1. MnGeS4 (C2/m, #12): optB86b-vdW electronic density of states near the Fermi level (within about 0.2 eV) 0.282 states/eV per atom, spin polarization P close to the Fermi level 8.60 %, maximum local spin moment 2.777 μB
2. Cs2InCl5 (cesium indium chloride) (P4/mmm, #123), uniaxially strained by +0.5% along [100]: hybrid DFT (HSE06) (remark: doubtful) harmonic average of the effective mass of holes over crystal directions 1.922 m_e
3. Cu-Ag compound CuAg3 (Pm-3m, #221): DFT (LDA) (remark: doubtful) electronic density of states near the Fermi level (within about 0.2 eV) 0.329 states/eV per atom
4. Mg2As2O7 (P-1): hybrid DFT (HSE06) computed lowest direct bandgap 5.368 eV, median energy of optical excitations 12.49 eV
5. Pt2Sn3 (P21/m), +1.5% biaxial strain in the (010) plane: DFT-PBEsol (remark: doubtful) E_strain 3.733 meV per atom
6. BaMg2AgSi (barium magnesium silver silicide) (I4mm, #107): PBEsol+D3(BJ) electronic density of states near the Fermi level (within about 0.2 eV) 0.435 states/eV per atom
7. β-tin selenide, under biaxial strain of -3% in the (001) plane: r2SCAN+rVV10 E_strain 11.21 meV per atom, average in-plane stress (tensile positive) -2.388 GPa
8. Pd-Co compound Pd3Co (P6_3/mmc, #194), under biaxial strain of +1.5% in the (0001) plane, other dimensions fixed: DFT (r2SCAN) computed band gap 0.00 eV
9. beta1-AlCu3 (Fm-3m, #225), under biaxial strain of -1.5% in the (110) plane: SCAN+rVV10 mean atomic volume 11.5 Å3/atom
10. VCoGe (P63mc): PET-OMat-S (machine-learned potential) isotropic shear modulus μ (Hill approximation) 47.40 GPa, VRH Young's modulus 127.5 GPa, total energy with respect to the P4/nmm structure -209.6 meV per atom, Poisson's ratio (Hill) 0.345, polycrystalline longitudinal sound velocity 5.076 km s⁻¹, polycrystalline transverse sound velocity 2.471 km s⁻¹
11. Ba2Zr2S5 (P4/mmm): DFT (r2SCAN) electronic density of states near the Fermi level (within about 0.2 eV) 0.417 states/eV per atom, isotropic shear modulus μ (Hill approximation) 32.06 GPa, VRH Young's modulus 82.20 GPa, c11 157.1 GPa, c12 61.48 GPa, c13 29.02 GPa
12. GaAlS3 (gallium aluminum sulfide) (Cmc2_1, #36), under biaxial strain of -2.25% in the (010) plane: r2SCAN+D3(BJ) E_strain 12.89 meV per atom, average in-plane stress (tensile positive) -4.755 GPa
13. Nd-Mn-Re-Ga compound Nd2MnReGa2 (P-4m2, #115): PET-OMat-S (machine-learned potential) c44 12.15 GPa, Poisson's ratio (Hill) 0.357, polycrystalline longitudinal sound velocity 3.412 km s⁻¹, polycrystalline transverse sound velocity 1.607 km s⁻¹, θD from the mean sound velocity 192.5 K
14. CaAgSb (calcium silver antimonide) (Pnma, #62), under biaxial strain of +0.5% in the (001) plane: hybrid DFT (HSE06) computed band gap 0.48 eV
15. C52H46O4 (P-1, #2), at 3 GPa: rVV10 mean atomic volume 8.0 Å3/atom [experiment: C52H46O4 (P-1) at ambient pressure: volume 9.51 Å³/atom (100 K, diffraction)]
16. Ti-Co-Cu-Ni compound Ti2Co4CuNi (P4/mmm, #123), at 10 GPa: DFT (r2SCAN) (remark: doubtful) magnetic moment 0.33 Bohr magnetons per atom
17. Tl4MnHfF12 (thallium manganese hafnium fluoride) (R-3m, #166), at 6 GPa: vdW-DF-cx magnetic moment 0.17 Bohr magnetons per atom
18. NbMo (Cmmm): DFT (r2SCAN) computed band gap 0.00 eV
19. ZnAg2GeTe4 (I-42m, #121): PET-OMAD-S (machine-learned potential) isotropic shear modulus μ (Hill approximation) 16.99 GPa, VRH Young's modulus 45.51 GPa, c11 61.58 GPa, c12 38.50 GPa, c13 40.92 GPa, c33 62.43 GPa
20. Cr-Ru-Fe-Al compound CrRuFeAl (F-43m, #216): MACE-MPA-0 (machine-learned potential) (remark: without LO-TO splitting) ω_max(Γ) 336 1/cm
21. MnSeTe (P3m1, #156): PBEsol+DMFT maximum long-time d-shell magnetic moment in the paramagnetic phase 3.271 μB, largest instantaneous d-shell moment m_inst 3.485 μB
22. chromium(II) sulfide (CrS) (P6_3/mmc, #194), with the lattice vectors of CrSe: MS0 magnetic moment 2.00 Bohr magnetons per atom
23. Pt-Ni-Ti-Al compound Pt2Ni3TiAl6 (Amm2, #38), uniaxially strained by +1.5% along [100]: SevenNet-0 (machine-learned potential) (remark: doubtful: it relaxed to a cell whose proportions differ from the given one's by over 8%) mean atomic volume 13.7 Å3/atom
24. VSb3Te8 (R-3m, #166): sX-LDA computed band gap 0.00 eV